DFT results

Q: What does DFT-PBE give for SiO$_2$ (space group P3$_1$21) (under 5 GPa pressure)?
A: The volume is 12.0 Å3/atom.
In the lab, SiO2 (P3221) at ambient pressure shows a volume of 12.55 Å³/atom (diffraction).

Task: estimate the PBEsol+SOC result for D022 VAl$_3$.
Answer: formation energy -0.29 eV/atom
When VAl3 (I4/mmm) is measured, the formation enthalpy is -111 kJ/mol (at 298 K, by calorimetry).

Q: What does r2SCAN+rVV10 give for Pt5S7Se3 (space group P3m1) (P3m1 order with 30% unlike pairs) (remark: doubtful: it includes the strain energy of another functional's geometry)?
A: The formation energy is -0.48 eV/atom.

Task: estimate the DFT-PBE result for FeRhPdSn (space group F-43m) (under 15 GPa pressure).
Answer: DOS near E$_F$ (about ±0.2 eV) 0.912 states/eV per atom, mean carrier speed at the Fermi energy 2.762 10⁵ m/s, degree of spin polarisation around E$_F$ -46.71 % and maximum site-projected spin moment 2.944 μ_B

Task: estimate the DFT-r2SCAN result for an isolated sheet of WSTe (biaxial strain ε$_∥$ = -0.5%) (remark: doubtful).
Answer: IP 4.44 eV

Task: estimate the HSE06@PBE result for Cd$_3$ZnS$_2$Se$_2$ (space group Pm).
Answer: theoretical min. direct gap 1.449 eV

Q: What does BLYP give for TiTaAl$_2$ (space group P4/mmm)?
A: The DOS near E$_F$ (about ±0.2 eV) is 0.664 states/eV per atom.

Q: What does DFT-PBEsol give for rock-salt HfN (biaxially strained by +2.4% in the (001) plane) (remark: without LO-TO splitting)?
A: The highest Γ-point phonon frequency is 531 cm⁻¹.

Task: estimate the GLLB-SC result for Cd$_3$ZnSe$_2$Te$_2$ (space group Cm) (uniaxial ε_[001] = -3%, ε$_⊥$ = 0).
Answer: effective mass of electrons 0.09 m₀

Q: What does DFT (LDA) give for SrMg$_2$N$_2$ (space group P4mm) (remark: doubtful: it includes the strain energy of another functional's geometry)?
A: The formation energy is -0.90 eV/atom.

Task: estimate the PBEsol0 result for InNbO4 (space group I-4m2) (on the lattice of ScNbO4).
Answer: theoretical min. direct gap 4.623 eV

Task: estimate the MEAM (force field) result for FeCoNi (space group Imm2) (+3% biaxial strain in the (001) plane, other dimensions held).
Answer: strain energy E$_s$ 26.20 meV atom⁻¹ and average in-plane normal stress (+ tensile, − compressive) 11.42 GPa

Task: estimate the PET-OMat-S (machine-learned potential) result for Fe$_3$Ge (space group Pm-3m).
Answer: volume 12.0 Å3/atom
In experiments on Fe3Ge (P63/mmc), the volume is 12.21 Å³/atom (diffraction).

Q: What does DFT-PBE give for MgNa2SnSe4 (space group C2/m) (on the lattice of MgAg2SnSe4)?
A: The ⟨d$_{NN}$⟩ is 2.745 Å and the mean Na-site bond distance (CN = 6) is 2.922 Å.

Task: estimate the DFT-PBE result for Mn$_2$FePtNi$_4$ (space group Pmm2) (biaxially strained by +3% in the (010) plane).
Answer: net magnetization 1.40 μB per atom

Task: estimate the DFT-PBEsol result for an isolated sheet of MoSeTe.
Answer: theoretical min. direct gap 0.326 eV